Relaxed structures from a DFT study of Ir on Ti's site in BaTiO3 (R3m)

They can include metastable forms and reference structures, such as a clean host or a free molecule. Learned potentials proposed many of the starting structures, and made any amorphous part.

A periodic cell (Ba12IrO36Ti11, charge -1), relaxed in r2SCAN with forces of up to 0.30 eV/Å left:
60
Lattice="-5.6797 6.5584 -4.6628 2.8399 8.198 4.6628 5.6797 6.5584 -4.6628" pbc="T T T"
Ba 0.001 13.121 -9.282
Ba 0.001 9.855 -6.966
O 1.469 12.263 -6.985
O -2.841 9.806 -6.914
O 2.845 9.801 -6.908
O 1.449 17.235 -6.921
Ir 0.001 13.113 -5.791
Ba -2.835 11.474 -4.657
O -2.826 6.539 -4.591
Ba 0.004 6.549 -4.642
O 2.832 6.54 -4.592
O -1.402 9.021 -4.566
O 1.409 9.02 -4.569
O 4.267 9.041 -4.6
O 0.007 11.429 -4.565
Ba 2.842 11.484 -4.646
O 1.454 13.967 -4.565
O 4.242 13.965 -4.564
O 2.843 16.391 -4.574
O 1.4 18.851 -4.603
Ti 0.005 9.823 -3.535
Ti 5.676 9.79 -3.519
Ti 2.84 14.765 -3.549
Ba 0.002 3.287 -2.325
O 4.216 5.707 -2.328
Ba -2.847 8.183 -2.31
Ba 2.857 8.195 -2.306
O 5.679 8.257 -2.32
O -1.441 10.667 -2.252
O 4.232 10.687 -2.251
Ba 0.008 13.119 -2.3
Ba 5.675 13.113 -2.307
O 4.273 15.592 -2.252
O -1.389 5.756 -2.239
O 1.393 5.761 -2.24
O 0.006 8.186 -2.239
O 1.444 10.669 -2.241
O -2.833 13.1 -2.238
O 2.838 13.106 -2.239
O -1.4 15.588 -2.232
O 1.405 15.6 -2.246
Ti 0 6.526 -1.212
Ti -2.839 11.477 -1.222
Ti 2.842 11.498 -1.195
Ti -0.003 16.394 -1.216
Ti 5.679 16.392 -1.218
Ba 0.008 9.846 0.013
Ba 5.671 9.844 0.012
O 1.41 2.488 0.066
O 0 4.924 0.078
O 1.441 7.397 0.102
O 4.228 7.406 0.099
O 2.839 9.82 0.099
O -1.396 12.297 0.063
O 1.406 12.306 0.078
O 4.276 12.301 0.084
Ti 2.84 8.195 1.117
Ti -0.048 13.138 1.133
Ti 5.728 13.133 1.132
O 1.401 9.025 2.421

A periodic cell (Ba12IrO36Ti11, charge +1, atomic moments summing to 1.8 μB), relaxed in r2SCAN with forces of up to 0.21 eV/Å left:
60
Lattice="-5.6797 6.5584 -4.6628 2.8399 8.198 4.6628 5.6797 6.5584 -4.6628" pbc="T T T"
Ba 0.012 13.117 -9.292
Ba 0.009 9.852 -6.972
O -2.822 9.837 -6.906
O 2.854 9.776 -6.89
O -1.343 12.339 -6.862
O 1.435 12.291 -6.937
O 0.012 14.77 -6.935
O 1.439 17.233 -6.911
Ti 2.859 8.223 -5.843
Ir 0.01 13.121 -5.771
Ba -0.007 6.546 -4.654
Ba 2.838 11.478 -4.654
O -2.825 6.544 -4.592
O 2.858 6.529 -4.562
O -1.381 9.033 -4.567
O 1.414 9.003 -4.583
O 4.28 9.026 -4.587
Ba -2.836 11.477 -4.641
O 0.012 11.457 -4.58
O 1.375 13.915 -4.624
O -1.438 13.962 -4.579
O 4.21 13.959 -4.571
O 2.826 16.353 -4.56
O 1.399 18.873 -4.56
Ti 5.698 9.832 -3.565
Ti -0.013 9.763 -3.523
Ti 2.924 14.813 -3.493
Ba 0 3.285 -2.328
Ba -2.852 8.188 -2.317
O 0.005 8.205 -2.261
Ba 2.853 8.201 -2.309
Ba -0.011 13.116 -2.313
Ba 5.679 13.111 -2.325
O 1.398 15.591 -2.262
O 4.265 15.568 -2.258
O -1.379 5.759 -2.235
O 1.41 5.768 -2.233
O -1.448 10.665 -2.243
O 1.437 10.665 -2.249
O 4.221 10.687 -2.248
O -2.842 13.088 -2.23
O 2.815 13.097 -2.25
O -1.395 15.601 -2.241
Ti 2.819 11.471 -1.26
Ti 0 16.397 -1.253
Ti 0.006 6.524 -1.231
Ti -2.842 11.479 -1.241
Ba 5.673 9.836 0.002
Ba -0.002 9.85 0.007
O 1.401 2.497 0.072
O 0.004 4.91 0.085
O 1.443 7.402 0.097
O 2.827 9.827 0.096
O -1.394 12.302 0.092
O 1.384 12.319 0.099
O 4.287 12.317 0.085
Ti 2.774 8.238 1.138
Ti -0.008 13.128 1.077
Ti 5.655 13.083 1.063
O 1.422 9.007 2.404

A periodic cell (Ba12IrO36Ti11, charge +3, atomic moments summing to 1.8 μB), relaxed in r2SCAN with forces of up to 0.39 eV/Å left:
60
Lattice="-5.6797 6.5584 -4.6628 2.8399 8.198 4.6628 5.6797 6.5584 -4.6628" pbc="T T T"
Ba 0.004 13.121 -9.315
Ba -0.003 9.834 -6.968
O -2.837 9.821 -6.903
O 2.845 9.802 -6.886
O -1.354 12.342 -6.879
O 1.358 12.343 -6.876
O -0.001 14.715 -6.905
O 1.425 17.226 -6.928
Ir -0.002 13.112 -5.786
Ti 2.841 8.315 -5.738
O -1.344 13.89 -4.667
O 1.347 13.9 -4.676
O -2.835 6.534 -4.56
O 2.84 6.533 -4.57
O -1.372 9.043 -4.567
O 1.432 9.017 -4.605
O 4.256 9.021 -4.606
Ba -2.835 11.46 -4.639
O 0.009 11.531 -4.642
Ba 2.851 11.493 -4.623
O 4.216 13.957 -4.585
O 2.828 16.363 -4.577
O 1.402 18.877 -4.568
Ti 5.727 9.887 -3.557
Ti -0.048 9.713 -3.429
Ti 2.985 14.847 -3.449
Ba 0.013 3.276 -2.329
Ba -2.832 8.203 -2.31
O 0.006 8.222 -2.281
Ba 2.834 8.201 -2.291
O -1.421 10.665 -2.264
O 1.439 10.66 -2.272
O 4.238 10.663 -2.267
Ba 0.003 13.118 -2.294
O 2.825 13.085 -2.259
Ba 5.681 13.128 -2.302
O -1.387 15.569 -2.258
O 1.391 15.579 -2.267
O 4.246 15.57 -2.286
O -1.396 5.758 -2.233
O 1.391 5.767 -2.236
O -2.821 13.072 -2.243
Ti 2.838 11.459 -1.279
Ti 0.003 16.381 -1.262
Ti -0.001 6.491 -1.202
Ti -2.842 11.492 -1.222
Ba 0 9.859 0.025
Ba 5.677 9.864 0.021
Ba 2.838 14.745 0.007
O 1.375 2.491 0.095
O -0.003 4.913 0.073
O 1.463 7.383 0.086
O 2.853 9.794 0.086
O -1.398 12.315 0.107
O 1.397 12.304 0.078
O 4.28 12.306 0.072
Ti 0.049 13.096 1.049
Ti 5.628 13.084 1.049
Ti 2.7 8.285 1.21
O 1.44 9.002 2.378

A periodic cell (Ba12IrO36Ti11, atomic moments summing to 0.9 μB), relaxed in r2SCAN with forces of up to 0.31 eV/Å left:
60
Lattice="-5.6797 6.5584 -4.6628 2.8399 8.198 4.6628 5.6797 6.5584 -4.6628" pbc="T T T"
Ba -0.004 13.126 -9.289
Ba -0.002 9.853 -6.971
O 1.477 12.261 -6.99
O -2.833 9.826 -6.909
O 2.857 9.795 -6.901
O -1.402 12.293 -6.943
O 0.019 14.768 -6.936
O 1.446 17.227 -6.922
Ir 0.007 13.108 -5.789
Ba -2.821 11.476 -4.658
O -2.819 6.539 -4.59
O 2.846 6.533 -4.571
O -4.264 9.048 -4.593
O -1.385 9.04 -4.569
O 1.41 9.016 -4.576
O 4.289 9.037 -4.58
O 0.02 11.475 -4.59
Ba 2.84 11.473 -4.645
O 1.433 13.949 -4.588
O 4.244 13.964 -4.572
O 2.838 16.369 -4.569
O 1.401 18.856 -4.595
Ti 0.002 9.772 -3.517
Ti 5.688 9.825 -3.544
Ti 2.871 14.773 -3.539
Ba -0.001 3.276 -2.33
Ba -2.844 8.194 -2.314
O 0.01 8.216 -2.267
Ba 2.867 8.189 -2.313
O 1.442 10.668 -2.26
O 4.245 10.681 -2.259
Ba 0.004 13.118 -2.299
O 2.838 13.104 -2.257
Ba 5.677 13.113 -2.316
O 4.271 15.583 -2.254
O -1.377 5.761 -2.242
O 1.389 5.77 -2.236
O -1.443 10.671 -2.248
O -2.836 13.097 -2.237
O -1.398 15.592 -2.238
O 1.402 15.603 -2.247
Ti 0.003 6.518 -1.216
Ti -2.836 11.482 -1.234
Ti 2.814 11.488 -1.218
Ti -0.01 16.391 -1.236
Ti 5.68 16.397 -1.219
Ba 0.004 9.849 0.017
Ba 5.674 9.851 0.007
Ba 2.836 14.74 0.009
O 0.008 4.919 0.075
O 1.44 7.401 0.094
O 4.233 7.409 0.095
O 2.839 9.817 0.09
O -1.389 12.295 0.066
O 1.432 12.293 0.058
O 4.295 12.316 0.09
Ti 2.822 8.201 1.107
Ti -0.051 13.14 1.125
Ti 5.697 13.104 1.098
O 1.402 9.023 2.421

A periodic cell (Ba12IrO36Ti11, charge +2, atomic moments summing to 2.7 μB), relaxed in r2SCAN with forces of up to 0.50 eV/Å left:
60
Lattice="-5.6797 6.5584 -4.6628 2.8399 8.198 4.6628 5.6797 6.5584 -4.6628" pbc="T T T"
Ba 0.003 13.117 -9.3
Ba -0.003 9.843 -6.976
O -2.838 9.825 -6.899
O 2.845 9.793 -6.882
O -1.373 12.327 -6.887
O 1.382 12.326 -6.883
O 0.004 14.712 -6.882
O 1.436 17.228 -6.913
Ti 2.843 8.236 -5.834
Ir -0.001 13.114 -5.779
O -2.835 6.536 -4.557
O 2.841 6.541 -4.573
O -1.378 9.048 -4.565
O 1.405 9.032 -4.587
O 4.276 9.025 -4.587
Ba -2.835 11.471 -4.648
O 0.007 11.529 -4.619
Ba 2.845 11.484 -4.644
O -1.381 13.921 -4.618
O 1.385 13.923 -4.621
O 4.226 13.964 -4.576
O 2.832 16.361 -4.567
O 1.396 18.877 -4.57
Ti 5.692 9.875 -3.589
Ti -0.011 9.72 -3.484
Ti 2.937 14.815 -3.5
Ba -2.841 8.2 -2.313
O 0.005 8.216 -2.273
Ba 2.851 8.191 -2.307
O -1.434 10.679 -2.257
O 1.444 10.668 -2.259
O 4.24 10.664 -2.256
Ba 0.001 13.12 -2.296
Ba 5.68 13.119 -2.314
O 1.394 15.588 -2.252
O 4.261 15.575 -2.269
O -1.389 5.763 -2.231
O 1.39 5.773 -2.235
O -2.83 13.091 -2.242
O 2.832 13.083 -2.249
O -1.394 15.582 -2.243
Ti 2.84 11.461 -1.271
Ti -0.005 16.385 -1.253
Ti 0 6.517 -1.231
Ti -2.842 11.481 -1.247
Ba -0.003 9.854 0.007
Ba 5.678 9.855 0.019
Ba 2.84 14.74 0
O 1.385 2.486 0.097
O -0.001 4.909 0.078
O 1.454 7.396 0.094
O 2.849 9.797 0.094
O -1.394 12.313 0.105
O 1.394 12.307 0.091
O 4.286 12.312 0.084
Ti 0.026 13.101 1.06
Ti 5.652 13.087 1.062
Ti 2.742 8.249 1.164
Ba 2.851 11.478 2.329
O 1.42 9.017 2.394

A periodic cell (Ba12IrO36Ti11, charge +5), relaxed in r2SCAN with forces of up to 0.60 eV/Å left:
60
Lattice="-5.6797 6.5584 -4.6628 2.8399 8.198 4.6628 5.6797 6.5584 -4.6628" pbc="T T T"
O -2.84 9.827 -6.901
O 2.843 9.812 -6.88
O -1.341 12.35 -6.867
O 1.338 12.359 -6.87
O -0.005 14.664 -6.872
O 1.421 17.218 -6.927
Ir -0.006 13.108 -5.79
Ti 2.844 8.316 -5.735
Ba -0.003 6.545 -4.654
O 0.011 11.575 -4.68
O -1.327 13.877 -4.68
O 1.322 13.898 -4.702
O -2.837 6.532 -4.557
O 2.845 6.541 -4.56
O 1.427 9.027 -4.602
O 4.261 9.022 -4.596
O -1.365 9.057 -4.567
Ba -2.844 11.457 -4.633
Ba 2.861 11.49 -4.624
O 4.21 13.958 -4.581
O 2.82 16.36 -4.583
O 1.398 18.882 -4.566
Ti 5.717 9.93 -3.573
Ti -0.034 9.687 -3.402
Ti 2.997 14.839 -3.429
Ba -2.814 8.208 -2.314
O 0.004 8.212 -2.277
Ba 2.819 8.209 -2.292
O -1.413 10.666 -2.27
O 1.434 10.663 -2.284
O 4.247 10.654 -2.276
Ba 0.002 13.129 -2.273
O 2.823 13.08 -2.277
Ba 5.687 13.13 -2.299
O -1.39 15.571 -2.26
O 1.392 15.58 -2.263
O 4.247 15.573 -2.281
Ba 2.836 18.017 -2.32
O -1.399 5.753 -2.237
O 1.393 5.766 -2.24
O -2.821 13.072 -2.248
Ti 2.841 11.458 -1.276
Ti 0.001 16.377 -1.252
Ti 0 6.49 -1.211
Ti -2.838 11.484 -1.217
Ba -0.002 9.857 0.028
Ba 5.673 9.882 0.044
Ba -2.834 14.753 -0.012
O 1.372 2.489 0.109
O 0 4.92 0.066
O 1.464 7.384 0.086
O 2.86 9.785 0.074
O -1.392 12.315 0.109
O 1.403 12.295 0.065
O 4.277 12.304 0.056
Ti 5.611 13.078 1.048
Ti 0.072 13.076 1.053
Ti 2.684 8.291 1.222
Ba 2.856 11.473 2.331
O 1.434 9.012 2.381

A periodic cell (Ba12IrO36Ti11, charge +4, atomic moments summing to 0.9 μB), relaxed in r2SCAN with forces of up to 0.56 eV/Å left:
60
Lattice="-5.6797 6.5584 -4.6628 2.8399 8.198 4.6628 5.6797 6.5584 -4.6628" pbc="T T T"
Ba 0.001 9.831 -6.975
O -2.836 9.824 -6.902
O 2.849 9.806 -6.883
O -1.329 12.34 -6.874
O 1.338 12.338 -6.879
O 0 14.687 -6.881
O 1.422 17.218 -6.927
Ir -0.005 13.11 -5.788
Ti 2.84 8.32 -5.733
Ba -0.002 6.549 -4.657
Ba -5.668 6.557 -4.654
O 0.006 11.559 -4.659
O -1.328 13.893 -4.662
O 1.314 13.901 -4.683
O -2.829 6.531 -4.563
O 2.848 6.535 -4.56
O 1.43 9.021 -4.602
O 4.263 9.02 -4.596
O -1.366 9.056 -4.57
Ba -2.841 11.464 -4.637
Ba 2.856 11.49 -4.63
O 4.212 13.955 -4.584
O 2.821 16.356 -4.579
O 1.401 18.874 -4.569
Ti 5.728 9.908 -3.568
Ti -0.045 9.702 -3.412
Ti 2.99 14.847 -3.437
Ba 0.017 3.275 -2.329
Ba -2.827 8.198 -2.314
O 0.004 8.217 -2.278
Ba 2.829 8.203 -2.289
O -1.417 10.662 -2.267
O 1.435 10.663 -2.281
O 4.243 10.662 -2.274
Ba -0.004 13.123 -2.284
O 2.82 13.083 -2.273
Ba 5.685 13.13 -2.298
O -1.39 15.57 -2.258
O 1.392 15.581 -2.266
O 4.248 15.573 -2.282
O -1.396 5.754 -2.237
O 1.395 5.766 -2.24
O -2.826 13.072 -2.241
Ti 2.841 11.458 -1.285
Ti 0.002 16.382 -1.26
Ti 0 6.491 -1.207
Ti -2.841 11.492 -1.218
Ba -0.004 9.86 0.028
Ba 5.667 9.87 0.031
O 1.375 2.489 0.1
O 0 4.917 0.069
O 1.463 7.384 0.086
O 2.85 9.792 0.08
O -1.396 12.311 0.106
O 1.4 12.301 0.071
O 4.279 12.306 0.063
Ti 0.059 13.087 1.046
Ti 5.618 13.079 1.045
Ti 2.692 8.295 1.216
O 1.437 9.006 2.382

A periodic cell (Ba12IrO36Ti11, charge +1, atomic moments summing to 1.8 μB), relaxed in r2SCAN with forces of up to 0.39 eV/Å left:
60
Lattice="-5.6797 6.5584 -4.6628 2.8399 8.198 4.6628 5.6797 6.5584 -4.6628" pbc="T T T"
Ba -0.006 13.108 -9.287
Ba -0.001 9.85 -6.972
O -2.841 9.824 -6.902
O 2.833 9.772 -6.886
O -1.375 12.327 -6.875
O 1.417 12.286 -6.936
O -0.007 14.765 -6.944
O 1.417 17.215 -6.921
Ti 2.898 8.236 -5.824
Ir -0.009 13.11 -5.783
Ba -0.015 6.55 -4.651
Ba 2.84 11.488 -4.651
O -2.841 6.532 -4.581
O 2.826 6.525 -4.564
O -1.403 9.028 -4.566
O 1.39 9.01 -4.575
O 4.244 9.007 -4.605
O -0.005 11.45 -4.578
O 1.34 13.901 -4.644
O 4.21 13.943 -4.575
O 2.81 16.351 -4.569
Ti -0.014 9.775 -3.538
Ti 5.71 9.837 -3.545
Ti 2.944 14.823 -3.459
Ba -0.004 3.279 -2.328
Ba -2.848 8.178 -2.304
O -0.004 8.189 -2.25
Ba 2.841 8.189 -2.306
O 4.209 10.673 -2.251
Ba -0.016 13.116 -2.301
O 2.803 13.087 -2.251
Ba 5.674 13.109 -2.316
O 1.385 15.581 -2.264
O 4.227 15.553 -2.281
O -1.393 5.747 -2.236
O 1.39 5.757 -2.233
O -1.465 10.664 -2.239
O 1.423 10.661 -2.25
O -2.853 13.083 -2.23
O -1.408 15.586 -2.236
Ti 2.815 11.462 -1.256
Ti -0.014 6.543 -1.232
Ti -2.841 11.475 -1.232
Ti -0.019 16.388 -1.245
Ba 2.83 4.914 0.014
Ba -0.003 9.847 0.015
Ba 5.662 9.842 0.016
O 1.39 2.48 0.073
O -0.011 4.883 0.095
O 1.434 7.391 0.103
O 4.232 7.394 0.083
O 2.819 9.812 0.1
O -1.414 12.297 0.09
O 1.372 12.312 0.095
O 4.268 12.31 0.084
O 7.059 12.307 0.098
Ti 2.786 8.218 1.122
Ti -0.021 13.127 1.089
Ti 5.633 13.08 1.073
O 1.393 9.009 2.416

A periodic cell (Ba26IrO78Ti25, charge -1), relaxed in r2SCAN with forces of up to 0.12 eV/Å left:
130
Lattice="-2.8399 11.4772 -4.6628 -8.5196 -1.6396 -9.3255 -5.6797 6.5584 9.3255" pbc="T T T"
Ba -11.358 9.838 -13.941
O -9.922 4.111 -11.558
O -9.899 8.993 -11.638
Ir -11.361 9.837 -10.44
Ba -8.525 8.197 -9.325
O -8.52 3.252 -9.228
O -9.962 5.744 -9.223
O -11.361 8.15 -9.227
O -12.823 10.682 -9.231
O -9.899 10.683 -9.23
O -7.114 10.672 -9.226
O -14.205 13.103 -9.229
Ti -8.521 1.586 -8.207
Ti -11.358 6.546 -8.219
Ti -8.51 11.485 -8.222
O -8.521 0.048 -6.975
Ba -8.519 4.912 -6.993
Ba -11.355 9.838 -6.976
Ba -5.679 9.836 -6.976
O -9.973 2.486 -6.894
O -7.069 2.486 -6.896
O -11.365 4.905 -6.9
O -5.679 4.899 -6.891
O -12.803 7.396 -6.892
O -9.913 7.394 -6.891
O -7.122 7.392 -6.897
O -8.521 9.815 -6.9
O -12.758 12.308 -6.898
O -9.965 12.31 -6.89
Ti -11.36 3.272 -5.901
Ti -5.68 3.274 -5.903
Ti -8.5 8.207 -5.895
Ti -11.374 13.124 -5.891
Ba -8.518 1.633 -4.658
Ba -11.353 6.559 -4.654
Ba -5.68 6.568 -4.655
Ba -8.514 11.469 -4.654
O -5.677 1.625 -4.565
O -9.914 4.111 -4.562
O -7.123 4.11 -4.561
O -4.235 4.121 -4.561
O -8.517 6.529 -4.564
O -12.756 9.032 -4.565
O -9.966 9.032 -4.566
O -7.079 9.028 -4.569
O -4.279 9.015 -4.593
O -11.359 11.446 -4.564
Ba -14.196 11.49 -4.648
O -5.695 11.46 -4.592
O -15.595 13.934 -4.591
O -12.797 13.947 -4.565
O -9.914 13.949 -4.559
Ti -8.518 4.92 -3.57
Ti -2.837 4.92 -3.571
Ti -11.361 9.832 -3.563
Ti -5.633 9.86 -3.546
Ti -14.243 14.777 -3.538
O -4.248 0.834 -2.251
Ba -11.354 3.279 -2.31
Ba -5.679 3.276 -2.322
Ba -14.197 8.2 -2.312
Ba -8.514 8.197 -2.332
Ba -2.836 8.22 -2.318
O -4.302 10.632 -2.314
Ba -11.371 13.117 -2.33
Ba -5.662 13.102 -2.32
O -8.519 3.252 -2.233
O -2.848 3.253 -2.238
O -7.076 5.742 -2.227
O -12.757 5.752 -2.233
O -9.957 5.755 -2.239
O -4.281 5.751 -2.228
O -11.351 8.171 -2.242
O -5.687 8.157 -2.233
O -12.802 10.662 -2.233
O -9.924 10.671 -2.229
O -7.141 10.67 -2.234
O -14.193 13.072 -2.228
O -8.523 13.091 -2.229
O -12.741 15.592 -2.231
Ti -2.832 1.633 -1.237
Ti -11.366 6.55 -1.236
Ti -5.673 6.556 -1.24
Ti -14.204 11.456 -1.226
Ti -8.521 11.476 -1.241
Ba -8.527 4.911 0.009
Ba -2.83 4.911 0.01
Ba -11.373 9.833 0.006
Ba -5.676 9.838 -0.001
Ba -8.524 14.756 0.008
O -4.285 2.47 0.105
O -1.414 2.476 0.071
O -11.345 4.901 0.075
O -5.681 4.888 0.104
O -12.789 7.396 0.074
O -9.916 7.393 0.105
O -7.124 7.394 0.105
O -4.243 7.384 0.102
O -8.52 9.813 0.103
O -12.757 12.314 0.103
O -9.968 12.308 0.1
O -7.086 12.309 0.098
O -11.363 14.733 0.101
Ti -5.681 3.276 1.092
Ti -8.524 8.196 1.089
Ti -11.357 13.113 1.091
Ti -5.691 13.121 1.101
Ba -11.38 6.545 2.345
Ba -5.681 6.558 2.342
Ba -8.523 11.481 2.342
O -7.117 4.115 2.437
O -4.237 4.114 2.435
O -8.519 6.537 2.434
O -9.96 9.033 2.433
O -7.074 9.036 2.435
O -5.679 11.455 2.431
O -9.911 13.947 2.422
O -7.116 13.941 2.412
O -8.515 16.372 2.43
Ti -8.524 4.92 3.424
Ti -5.679 9.84 3.423
Ti -8.516 14.763 3.425
Ba -8.518 8.202 4.673
O -7.072 5.756 4.768
O -4.282 5.758 4.766
O -5.679 8.177 4.766
O -7.12 10.675 4.765
O -8.517 13.094 4.765
Ti -5.676 6.559 5.755
O -7.123 7.39 7.093

A periodic cell (Ba26IrO78Ti25, charge +1, atomic moments summing to 1.8 μB), relaxed in r2SCAN with forces of up to 0.13 eV/Å left:
130
Lattice="-2.8399 11.4772 -4.6628 -8.5196 -1.6396 -9.3255 -5.6797 6.5584 9.3255" pbc="T T T"
Ba -11.345 9.833 -13.952
O -9.917 4.107 -11.553
O -9.935 9.025 -11.589
Ir -11.355 9.844 -10.429
Ba -8.51 8.198 -9.321
O -9.996 10.629 -9.291
O -8.521 3.222 -9.213
O -9.957 5.744 -9.22
O -11.352 8.18 -9.237
O -12.795 10.683 -9.236
O -7.142 10.671 -9.216
O -14.202 13.113 -9.231
Ti -8.493 1.625 -8.223
Ti -11.356 6.5 -8.203
Ti -8.396 11.544 -8.133
Ba -8.511 4.911 -6.992
Ba -11.359 9.843 -6.965
Ba -5.658 9.833 -6.987
O -8.516 0.005 -6.93
O -9.976 2.485 -6.895
O -7.082 2.468 -6.901
O -11.361 4.926 -6.918
O -5.679 4.888 -6.892
O -12.8 7.398 -6.892
O -9.917 7.396 -6.9
O -7.122 7.397 -6.893
O -8.533 9.814 -6.907
O -12.753 12.316 -6.9
O -9.969 12.303 -6.9
Ti -11.355 3.261 -5.902
Ti -5.675 3.284 -5.911
Ti -8.533 8.189 -5.923
Ti -11.358 13.124 -5.911
Ba -11.357 6.562 -4.651
Ba -5.673 6.553 -4.661
Ba -14.189 11.485 -4.653
O -5.691 1.598 -4.553
Ba -8.51 1.651 -4.648
O -9.914 4.123 -4.573
O -7.121 4.113 -4.564
O -4.237 4.113 -4.558
O -8.514 6.539 -4.571
O -12.75 9.034 -4.567
O -9.957 9.033 -4.566
O -7.072 9.037 -4.568
O -4.277 9.034 -4.556
O -5.686 11.446 -4.554
O -11.355 11.453 -4.561
Ba -8.524 11.481 -4.645
O -15.588 13.945 -4.569
O -12.805 13.96 -4.557
O -9.909 13.951 -4.567
Ti -8.519 4.927 -3.585
Ti -2.829 4.934 -3.584
Ti -11.358 9.833 -3.576
Ti -5.723 9.817 -3.592
Ti -14.196 14.771 -3.572
O -4.279 0.803 -2.268
Ba -11.35 3.294 -2.32
Ba -5.674 3.298 -2.323
Ba -14.181 8.206 -2.327
Ba -8.526 8.193 -2.324
Ba -2.829 8.204 -2.316
Ba -11.357 13.118 -2.331
Ba -5.679 13.118 -2.312
O -2.846 3.231 -2.221
O -8.513 3.255 -2.232
O -12.76 5.754 -2.229
O -9.956 5.758 -2.24
O -7.066 5.765 -2.235
O -4.28 5.761 -2.229
O -11.351 8.173 -2.238
O -5.672 8.191 -2.233
O -12.798 10.667 -2.226
O -9.901 10.673 -2.231
O -7.105 10.667 -2.23
O -4.199 10.697 -2.196
O -14.19 13.076 -2.227
O -8.513 13.088 -2.227
O -12.75 15.59 -2.231
Ti -5.676 6.565 -1.25
Ti -2.768 1.673 -1.196
Ti -11.36 6.554 -1.242
Ti -14.196 11.48 -1.248
Ti -8.522 11.475 -1.245
Ba -8.517 4.923 0.001
Ba -2.834 4.919 0.007
Ba -11.356 9.834 0.001
Ba -5.687 9.835 0.025
Ba -8.527 14.762 0
O -4.285 2.464 0.097
O -1.424 2.453 0.079
O -11.342 4.898 0.084
O -5.673 4.897 0.098
O -12.8 7.396 0.085
O -9.914 7.396 0.101
O -7.121 7.397 0.101
O -4.228 7.405 0.105
O -8.515 9.816 0.102
O -12.753 12.307 0.103
O -9.957 12.311 0.101
O -7.058 12.322 0.106
O -11.357 14.729 0.103
Ti -5.676 3.282 1.077
Ti -8.52 8.2 1.085
Ti -11.357 13.116 1.078
Ti -5.722 13.152 1.126
Ba -5.683 6.56 2.336
Ba -8.519 11.479 2.34
O -7.12 4.115 2.43
O -4.23 4.123 2.432
O -8.516 6.533 2.439
Ba -11.356 6.556 2.353
O -9.964 9.033 2.438
O -7.072 9.039 2.434
O -5.675 11.46 2.431
O -7.096 13.946 2.406
O -9.9 13.956 2.438
O -8.509 16.363 2.437
Ti -8.508 4.92 3.409
Ti -5.672 9.847 3.414
Ti -8.519 14.774 3.429
Ba -8.498 8.216 4.667
O -7.077 5.758 4.771
O -4.284 5.764 4.76
O -5.679 8.175 4.768
O -7.12 10.677 4.769
O -8.51 13.093 4.761
Ti -5.663 6.567 5.743
O -7.139 7.389 7.109
